Calculated properties

(11$\bar{2}$0)-oriented rhombohedral HgZnSeTe surface (R3m), slab thickness = 6.5 Å by PBEsol -> electron affinity χ 4.29 eV
triclinic ordered PbSe$_{0.5}$Te$_{0.5}$ (P$\bar{1}$), neutral lead on the tellurium site ($\mathrm{Pb_{Te}}$) (site 2 of 2), 24-atom supercell, elemental reference states by PET-OMat-S (machine-learned potential) -> energy of formation 2.23 eV
tetragonal K$_5$NaAu$_2$O$_2$ (I4/mmm) by PBE -> cell volume per atom 27.8 Å³ per atom
(100)-oriented orthorhombic Ag$_2$CuSn surface (Pmn2$_1$), slab thickness = 9.2 Å by PBEsol -> work function 4.61 eV
Si6CGe5 (P3m1), neutral C interstitial, 36-atom cell by LDA -> electronic DOS in a window of about ±0.4 eV centered on the Fermi energy 0.132 states/eV per atom
(010)-oriented orthorhombic PtCuAl surface (Ima2), slab thickness = 13.1 Å by PBE -> nearest-neighbor distance averaged over all atoms 2.432 Å, distance between the top and bottom atomic planes of the slab 11.26 Å, shortest nearest-neighbor distance 2.296 Å
Mo3Se2S4, neutral Se vacancy in a sheet, 36-atom cell by HSE06 -> theoretical widest band gap in the vicinity of the Fermi level 1.610 eV, theoretical energy gap between occupied and unoccupied states 1.610 eV
(010)-oriented monoclinic InGaPAs surface (Pm), slab thickness = 18.3 Å by PBE (remark: doubtful: it includes the strain energy of another functional's geometry) -> surface energy 0.56 J m⁻²
Cu3AgIn3Sn (Pmm2) by PBE -> average distance between Ag and its 9 nearest neighbours 2.875 Å
(11$\bar{2}$0)-oriented AlB2-type molybdenum diboride surface, slab thickness = 7.6 Å by r²SCAN -> electronic DOS in a window of about ±0.2 eV centered on the Fermi energy 0.616 states/eV per atom
rhombohedral ScInAl$_2$O$_6$ (R3), neutral aluminum vacancy ($\mathrm{V_{Al}}$) (site 1 of 2), periodic cell with 40 atoms by PBEsol -> net spin magnetic moment per cell 3 μB, highest spin magnetic moment among all atomic sites 0.292 μB
Al2PSb (P3m1) by HSE06@PBE -> theoretical band-gap energy 0.89 eV
Na6ZnGa2 (C2/m) by PBEsol -> theoretical band-gap energy 0.00 eV
(111)-oriented vacancy-ordered double perovskite cesium tin(IV) chloride surface, slab thickness = 6.2 Å by PBEsol+D3(BJ) -> theoretical minimum direct band gap 2.975 eV [measured: bulk Cs2SnCl6 (Fm-3m): optical gap 4.39 eV (powder, UV-vis absorption edge)]
rhombohedral molybdenum disulphide, 2D sheet, 3L by r²SCAN+rVV10 (remark: doubtful) -> ionization potential 5.35 eV [measured: MoS2 (2H monolayer, P63/mmc): ionisation energy 6.02 eV (monolayer, UPS)]
monoclinic ordered Hf$_{0.2}$Zr$_{0.8}$N (C2/m) by r²SCAN -> electronic DOS in a window of about ±0.4 eV centered on the Fermi energy 0.327 states/eV per atom
CsBC7 (Amm2), neutral B vacancy, 36-atom cell by PBEsol -> theoretical widest band gap in the vicinity of the Fermi level 0.517 eV, theoretical energy gap between occupied and unoccupied states 0.517 eV
(10$\bar{1}$0)-oriented wurtzite gallium nitride surface, slab thickness = 8.4 Å by PBE -> electron affinity χ 4.16 eV [measured: electron affinity 4.06 eV ((10-10) face, scanning tunnelling spectroscopy in vacuum)]
(11$\bar{2}$0)-oriented rhombohedral TiBi$_2$AlO$_6$ surface (R$\bar{3}$), slab thickness = 11.1 Å by PBEsol -> electron affinity χ 3.68 eV
(10$\bar{1}$0)-oriented 2H-Si$_{0.5}$Ge$_{0.5}$ surface, hydrogen-terminated film, 6.8 Å thick by HSE06@PBE -> theoretical minimum direct band gap 1.736 eV
K (potassium), (0001) surface slab, roughly 8 Å in thickness, outermost K sites occupied by Cs by PBE+D3(BJ) -> work function 2.13 eV
(110)-oriented B2 AlRu surface (Pm$\bar{3}$m), slab thickness = 4.2 Å by PBEsol -> electronic DOS in a window of about ±0.2 eV centered on the Fermi energy 1.555 states/eV per atom
cubic tin dioxide (Pa$\bar{3}$), antimony atom occupying a tin lattice site ($\mathrm{Sb_{Sn}}$), 1 in every 8 substituted by PBEsol -> theoretical widest band gap in the vicinity of the Fermi level 0.438 eV, theoretical energy gap between occupied and unoccupied states 0.000 eV [measured: undoped SnO2 (phase not stated): band gap 3.6 eV (macroscopic bulk)]
ZnI$_2$ (zinc iodide), selenium atom occupying an iodine lattice site ($\mathrm{Se_{I}}$) in a sheet, 1 in every 24 substituted by PBEsol -> electron affinity χ 5.25 eV
cubic CuSe$_2$ (copper diselenide) (Pa$\bar{3}$), (001) surface plane, slab thickness = 12.1 Å by PBEsol -> work function 4.98 eV
trigonal Ge$_5$Si$_7$ (P3m1), gallium atom occupying a silicon lattice site ($\mathrm{Ga_{Si}}$) (site 6 of 7), 1 in every 21 substituted by PBE (remark: doubtful) -> net spin magnetic moment per cell 0.153 μB, highest spin magnetic moment among all atomic sites 0.005 μB
half-Heusler ScNiSb, neutral nickel vacancy ($\mathrm{V_{Ni}}$), periodic cell with 24 atoms by PBEsol -> theoretical energy gap between occupied and unoccupied states 0.000 eV
(110)-oriented B3 magnesium telluride surface, slab thickness = 6.9 Å by PBEsol+SOC -> theoretical band-gap energy 2.12 eV [measured: bulk MgTe (F-43m): band gap 3.67 eV (2 K)]
monoclinic BaHgPb (C2/m), strontium atom occupying a barium lattice site ($\mathrm{Sr_{Ba}}$), doped with 25% strontium by PBEsol -> electronic DOS in a window of about ±0.4 eV centered on the Fermi energy 0.358 states/eV per atom
HfCoNiSi2 (I-4m2) by PBEsol (remark: doubtful: it includes the strain energy of another functional's geometry) -> formation energy per atom -0.81 eV per atom
monoclinic LiSbS$_2$ (C2/c) by PBEsol -> cell volume per atom 19.7 Å³ per atom
TiS (P-6m2), (11-20) surface, 6.5 Å film by PBE (remark: doubtful: the gap is so narrow that the bands may be crossed or inverted) -> theoretical minimum direct band gap 0.219 eV